First-principles data

formula & symmetry & system & measured & method & remark & result \\
\hline
Cd5Se3Te2 & Cm & P substituting for Te (site 1 of 2), 1 in 6 & CdSe0.6Te0.4 (hexagonal, P63mc): band gap 1.55 eV (film, optical absorption) & HSE06 & doubtful: the run may have ended in a false, metastable or unconverged electronic or spin state & calculated maximum bandgap in the neighbourhood of the Fermi energy 0.812 eV; net spin magnetic moment per cell 0.000 μ_B; largest local magnetic moment (spin contribution) 0.063 μ_B \\
Au₃Pd₂Ca₂ & C2/m & (1 1 0) slab, 12.0 Å thick film & - & PBEsol & - & surface energy σ 1.17 J/m² \\
ordered Sn₀.₁Si₀.₄Ge₀.₅ & Imm2 & neutral tin on the germanium site (site 5 of 5), 30-atom supercell & - & HSE06@PBE & - & calculated maximum bandgap in the neighbourhood of the Fermi energy 0.720 eV; calculated gap between the highest occupied and lowest unoccupied levels 0.720 eV \\
VSbO₅ & C2/c & neutral vacancy on the vanadium sublattice, 28-atom host supercell, chemical potentials taken from the elemental phases & - & HSE06 & doubtful: it includes the strain energy of another functional's geometry & E_f 13.57 eV \\